Q: What does DFT (PBEsol) give for Nb2O5 (Pbam) (+1% uniaxial strain along [010], other dimensions held)?
A: The lowest Γ-point phonon frequency excluding acoustic modes (imaginary reported as negative) is 47.13 cm⁻¹, the average electronic part of the relative permittivity is 4.395 and the directionally averaged long-wavelength refractive index is 2.096.
In experiments on unstrained Nb2O5 (B, C2/c), the refractive index is 2.64 (at 632.8 nm).

Q: What does DFT (PBE) give for hcp Os (+1% biaxial strain in the (11-20) plane)?
A: The average DOS within approximately ±0.2 eV of the Fermi level is 0.629 states/eV per atom, the avg. Fermi velocity vF is 7.603 10⁵ m/s, the strain energy per atom is 7.515 meV per atom and the mean in-plane stress σ∥ (positive = tensile) is 8.349 GPa.

Q: What does DFT (PBEsol) give for NbPt2Te6 (C2/m)?
A: The average DOS within approximately ±0.2 eV of the Fermi level is 0.588 states/eV per atom.

Task: estimate the r²SCAN+SOC result for InSe (I4/mcm).
Answer: cell volume per atom 28.3 Å³ per atom

Q: What does DFT (PBE) give for La2Ni2Tl (Pbam)?
A: The cell volume per atom is 23.3 Å³ per atom.

Task: estimate the PET-OMat-S (machine-learned potential) result for MgPt2In3 (R3m).
Answer: bulk modulus 84 GPa

Q: What does r²SCAN+D4 give for MgS (P6_3mc) (-1.5% biaxial strain in the (0001) plane)?
A: The calculated minimum direct band gap is 4.207 eV.

Q: What does HSE06 hybrid DFT give for Sr2BiTaO6 (R-3) (+1% biaxial strain in the (0001) plane)?
A: The calculated minimum direct band gap is 3.378 eV.

Q: What does r²SCAN+D3(BJ) give for corundum-type In2O3 (+3% shear strain between [1-100] and [0001]) (remark: without LO-TO splitting)?
A: The highest phonon wavenumber at q = 0 (without LO–TO splitting) is 622 cm⁻¹.
Experimentally, In2O3 (R-3c) has a highest zone-centre phonon of 590 cm⁻¹ (the highest Raman-active mode, of Eg symmetry, at room temperature, by Raman scattering, on a powder).

Task: estimate the r2SCAN meta-GGA result for cubic perovskite BaTiO3.
Answer: cell volume per atom 12.9 Å³ per atom
In experiments on it, the volume is 12.86 Å³/atom (diffraction).

Q: What does r2SCAN meta-GGA give for ordered PbS0.5Se0.5 (C2/m)?
A: The cell volume per atom is 28.0 Å³ per atom.

Task: estimate the SevenNet-l3i5 (machine-learned potential) result for CdZnIn4O8 (F-43m).
Answer: lowest Γ-point phonon frequency excluding acoustic modes (imaginary reported as negative) 76.80 cm⁻¹